Q: What does r²SCAN+U give for dibarium ferrite (Ba2Fe2O5) (space group P4/mmm, no. 123)?
A: The bulk modulus K is 126 GPa.

Task: estimate the r²SCAN result for K2Er2B2TeO10 (space group P2_1/c, no. 14) (remark: 4f moments left out).
Answer: net magnetization 0.00 Bohr magnetons per atom

Task: estimate the r²SCAN result for Mg2Ni3Zn (space group R-3m, no. 166).
Answer: net magnetization 0.00 Bohr magnetons per atom

In experiments on Fe2TiAl (phase not stated), the saturation moment per atom is 0.0275 μB (4.2 K).
Task: estimate the r²SCAN result for Fe2TiAl (space group Fm-3m).
Answer: net magnetization 0.24 Bohr magnetons per atom

Q: What does r²SCAN give for SmPd2Ge (space group Pnma, no. 62)?
A: The formation energy from the elements is -0.93 eV per atom.

In experiments on CdS0.8Te0.2 (alloy), the optical gap is 2.0 eV (film, direct allowed transition, Tauc plot).
Task: estimate the HSE06 result for Cd5TeS4 (space group I-4, no. 82).
Answer: computed band gap E_g 1.90 eV

Q: What does r²SCAN give for chalcopyrite cadmium tin phosphide (space group I-42d, no. 122)?
A: The LTC in the direction of easiest heat flow at 300 K from the phonon Boltzmann equation at the r2SCAN level is 17.60 W m⁻¹ K⁻¹.

Q: What does HSE06 give for Li5BiS4 (space group P2/m)?
A: The computed direct band gap is 3.08 eV, the density is 3.44 g/cc and the formation energy ΔE_cp relative to the most competing phases is 28 meV per atom.

Q: What does r²SCAN+rVV10 give for the (001) Sc4SbTe4 surface (space group C2/m, no. 12)?
A: The surface energy per unit area is 0.49 J/m².

In experiments on NiSi (Pnma), the volume is 12.10 Å³/atom (diffraction).
Q: What does r²SCAN give for MnP-type NiSi (space group Pnma)?
A: The V/N is 11.9 Å3/atom.

Task: estimate the phonons at Γ and the response to a field (r²SCAN) result for zinc-blende magnesium telluride.
Answer: static dielectric constant used in AMSET 7.3 and effective phonon energy for polar optical scattering 36 meV

Task: estimate the r²SCAN+DMFT at 600 K with a fixed double counting result for TaMn (space group Pm-3m, no. 221) (remark: with mostly assumed scattering).
Answer: DMFT power factor in the paramagnetic state at 600 K 0.0 μW/(cm K²) and κ_e (DMFT, 600 K) 43.66 W m⁻¹ K⁻¹